{"compound": "NaCl-type CaTe", "method": "HSE06@PBE", "calculated Eg [eV]": 2.33, "experimental value": "optical gap 4.1 eV"}